Q: What does HSE06 hybrid DFT give for orthorhombic lanthanum gallate?
A: The theoretical band gap Eg is 5.51 eV.
In experiments on it, the band gap is 4.4 eV.

Q: What does Boltzmann equation in r²SCAN give for HgZnSeS (R3m, no. 160)?
A: The coherence fraction κC/(κP + κC) at 300 K from r2SCAN BTE calculations is 4.03 %, the anisotropy factor κ_lat(max)/κ_lat(min) at T = 300 K from the BTE with the r2SCAN meta-GGA is 1.90, the r2SCAN BTE phonon thermal conductivity κph in the direction of poorest heat conduction at 300 K is 1.23 W/m-K, the average phonon linewidth-to-frequency ratio at 300 K from the Boltzmann transport equation with r2SCAN is 4.82 % and the directionally averaged lattice contribution to the thermal conductivity at 300 K (DFT, r2SCAN) is 1.97 W/m-K.

Task: estimate the r2SCAN meta-GGA result for Y3TaO7 (C222_1, no. 20).
Answer: cell volume per atom 13.3 Å3/atom
In experiments on it, the volume is 13.17 Å³/atom (diffraction).

Q: What does r²SCAN with the coupling to phonons give for Ti2SiAs3 (P-4m2, no. 115)?
A: The linear specific heat coefficient γel (r2SCAN, incl. any SOC correction) is 5.74 mJ/(mol K²).

Q: What does r2SCAN meta-GGA give for Ruddlesden–Popper Sr3Sn2O7 (Cmc2_1, no. 36) (temperature: 300)?
A: The κL along c at 300 K (r2SCAN-BTE) is 2.88 W/m-K.

Q: What does r²SCAN+U give for Bi2MgMnO6 (R3, no. 146)?
A: The B0 is 114 GPa.

Q: What does Boltzmann equation in PET-MAD, on a structure that the potential relaxed and DFT didn't give for AlSiSe3 (P-31m) (temperature: 300, grain: 20)?
A: The average lattice thermal conductivity at 300 K from the Boltzmann transport equation with a machine-learned potential is 6.89 W/m-K, the maximum directional lattice thermal conductivity κ_lat at T = 300 K (BTE with MLIP force constants) is 9.71 W/m-K, the lattice thermal conductivity along the least conductive direction at 300 K (BTE, machine-learned potential) is 1.25 W/m-K, the ratio of largest to smallest principal lattice thermal conductivity at 300 K from the phonon Boltzmann equation with a machine-learnt potential is 7.76, the orientation-averaged phonon thermal conductivity at 300 K excluding phonon-isotope scattering (BTE with MLIP force constants) is 7.05 W/m-K and the mean frequency-normalised phonon linewidth at 300 K from MLIP-based Boltzmann transport is 2.08 %.

Q: What does AMSET without the carriers' screening of phonons (r²SCAN's bands fitted to HSE06's, with spin-orbit coupling) give for barium digermanide (BaGe2) (Pnma, no. 62) (temperature: 600, bands: hse06, carriers: holes, doping: 19)?
A: The hole mobility at 600 K (AMSET) is 22 cm²/(V s), the AMSET hole mobility along the second-best axis at 600 K is 15 cm²/(V s), the POP share of the total hole scattering rate at 600 K (pure crystal) is 98 %, the Fröhlich scattering rate for holes in the pristine material at 600 K is 130.0 per ps, the μp from AMSET at 600 K and 10¹⁹ holes/cm³ is 19 cm²/(V s) and the p-type conductivity at p = 10¹⁹ cm⁻³ and 600 K (AMSET) is 31 S/cm.

Task: estimate the r2SCAN meta-GGA result for MnPd2As (Fm-3m).
Answer: magnetic moment per atom 1.09 μ_B/atom

Q: What does r²SCAN+rVV10 give for MgAu2Ga2 (Pmmn)?
A: The ΔEf is -0.34 eV per atom.

Q: What does r2SCAN meta-GGA give for changchengite (BiIrS)?
A: The cell volume per atom is 19.7 Å3/atom.

Q: What does phonons at Γ and the response to a field (r²SCAN+rVV10) give for NaTlTe (P4/nmm, no. 129)?
A: The zero-frequency dielectric constant ε(0) given to AMSET is 20.3 and the effective PO phonon energy ħω_PO is 12 meV.

Q: What does r2SCAN meta-GGA give for W2As3 (C2/m, no. 12)?
A: The shear modulus G is 85 GPa and the Young's modulus of elasticity is 214 GPa.

Q: What does r²SCAN, with independent particles give for CoRuS4 (P2_1/c, no. 14)?
A: The imaginary part of the film's refractive index at 193 nm is 1.66 and the film refractive index at 193 nm is 2.11.

Q: What does Boltzmann equation in r²SCAN give for Zn5In2S8 (I-4m2, no. 119)?
A: The coherence fraction κC/(κP + κC) at 300 K from r2SCAN BTE calculations is 1.62 %, the anisotropy factor κ_lat(max)/κ_lat(min) at T = 300 K from the BTE with the r2SCAN meta-GGA is 1.08, the r2SCAN BTE phonon thermal conductivity κph in the direction of poorest heat conduction at 300 K is 9.65 W/m-K, the average phonon linewidth-to-frequency ratio at 300 K from the Boltzmann transport equation with r2SCAN is 1.58 % and the isotropic average of the lattice thermal conductivity tensor at 300 K (Boltzmann transport, r2SCAN meta-GGA) is 9.90 W/m-K.

Q: What does r2SCAN meta-GGA give for pyrochlore samarium dititanate?
A: The B0 is 202 GPa.
Measurements on Sm2Ti2O7 (Fd-3m) find a bulk modulus of 185.4 GPa (pyrochlore, single crystal, single-crystal high-pressure XRD).

Task: estimate the r2SCAN meta-GGA result for LiFeSiO4 (Pna2_1, no. 33).
Answer: ΔEf -2.34 eV per atom

Q: What does r²SCAN, with independent particles give for HfCrSi (Pnma, no. 62)?
A: The imaginary part of the film's refractive index at 193 nm is 1.90 and the film refractive index at 193 nm is 2.10.

Task: estimate the Boltzmann equation in r²SCAN result for CdGaAsS (R3m).
Answer: coherence fraction κC/(κP + κC) at 300 K from r2SCAN BTE calculations 0.44 %, anisotropy factor κ_lat(max)/κ_lat(min) at T = 300 K from the BTE with the r2SCAN meta-GGA 1.21, r2SCAN BTE phonon thermal conductivity κph in the direction of poorest heat conduction at 300 K 12.09 W/m-K, average phonon linewidth-to-frequency ratio at 300 K from the Boltzmann transport equation with r2SCAN 0.93 % and directionally averaged lattice contribution to the thermal conductivity at 300 K (DFT, r2SCAN) 13.77 W/m-K

Task: estimate the Meep, on r²SCAN+rVV10 result for Sc4AsTe3 (P6_3/mmc, no. 194).
Answer: extinction ratio of the wire grid at 193 nm 24.0 dB and WGP transmittance at 193 nm 29 %

Task: estimate the r2SCAN meta-GGA result for Mn2ScO6 (P-31m, no. 162).
Answer: shear modulus G 79 GPa and Young's modulus of elasticity 208 GPa

Task: estimate the HSE06 hybrid DFT result for Ca2ZnAsN (P4/mmm, no. 123).
Answer: ρ 4.19 g cm⁻³ and decomposition energy (negative if stable) 76 meV/atom

Q: What does r2SCAN meta-GGA give for CrGeO4 (Cmmm)?
A: The ΔEf is -1.97 eV per atom.

Q: What does r2SCAN meta-GGA give for fergusonite praseodymium niobate?
A: The lattice contribution to the thermal conductivity along a at 300 K (Boltzmann transport, r2SCAN functional) is 3.71 W/m-K, the lattice thermal conductivity along the b axis at 300 K (BTE, r2SCAN) is 2.95 W/m-K, the κL along c at 300 K (r2SCAN-BTE) is 4.16 W/m-K, the mean free path above which phonons carry half of the heat at 300 K (Boltzmann transport, r²SCAN) is 9.9 nm, the isotropic average of the lattice thermal conductivity tensor at 300 K without isotopic disorder (phonon Boltzmann equation, r2SCAN meta-GGA) is 3.62 W/m-K and the Γ_4ph/Γ_total of heat-carrying phonons at 300 K (r2SCAN, BTE) is 19.6 %.

Task: estimate the r2SCAN meta-GGA result for MnPt8 (I4/mmm).
Answer: B0 251 GPa

Q: What does r2SCAN meta-GGA give for Ir3Te2Se6 (R-3, no. 148)?
A: The ρ is 9.11 g cm⁻³, the decomposition energy (negative if stable) is 42 meV/atom, the cohesive energy is 4.04 eV per atom and the density of states at the Fermi level is 0.38 per eV per atom.

Task: estimate the r2SCAN meta-GGA result for a Sc4RhIn(110) slab (F-43m, no. 216).
Answer: E_vac − EF 3.87 eV

Q: What does AMSET without the carriers' screening of phonons (r²SCAN's bands fitted to HSE06's, without spin-orbit coupling) give for HgCd4Te5 (R3m) (temperature: 600, bands: hse06, carriers: holes, doping: 19)?
A: The hole mobility at 600 K (AMSET) is 13 cm²/(V s), the AMSET hole mobility along the second-best axis at 600 K is 17 cm²/(V s), the POP share of the total hole scattering rate at 600 K (pure crystal) is 91 %, the Fröhlich scattering rate for holes in the pristine material at 600 K is 153.6 per ps, the μp from AMSET at 600 K and 10¹⁹ holes/cm³ is 11 cm²/(V s) and the p-type conductivity at p = 10¹⁹ cm⁻³ and 600 K (AMSET) is 18 S/cm.

Task: estimate the perturbation theory (r²SCAN) result for copper aluminum ditelluride (CuAlTe2) (I-42d, no. 122).
Answer: ε∞ used in AMSET 8.6

Task: estimate the r2SCAN meta-GGA result for the (312) surface of Cd4ZnTe5 (I-4).
Answer: surface energy γ 0.28 J m⁻²

Q: What does HSE06 hybrid DFT give for Lu2TiO5 (Ama2, no. 40)?
A: The theoretical band gap Eg is 4.90 eV.

Q: What does Meep, on r²SCAN with the gap of HSE06 give for Sr6N3ClF2 (P-3m1, no. 164)?
A: The extinction ratio of the wire grid at 193 nm is 17.3 dB and the WGP transmittance at 193 nm is 34 %.